Compound & Space group & System & Method & Remark & Result & experiment \\
\hline
zinc-blende ZnS & F-43m & (110) surface, 7.6 Å film & WC & - & electron affinity 3.65 eV & electron affinity = 3.8 eV ((110) face, photoemission ionisation energy minus band gap) \\
rock salt RbBr & Fm-3m & neutral Br interstitial, Br-rich case, periodic cell with 32 atoms & PET-OMat-S (machine-learned potential) & - & formation energy 0.32 eV & - \\
Se1 Te3 & Im-3m & - & r2SCAN meta-GGA & - & formation energy 0.13 eV/atom & - \\
(010) As1 P1 Ta2 surface & Imm2 & 6.7-Å-thick slab & r2SCAN meta-GGA & doubtful: it includes the strain energy of another functional's geometry & surface energy 2.63 J/m2 & - \\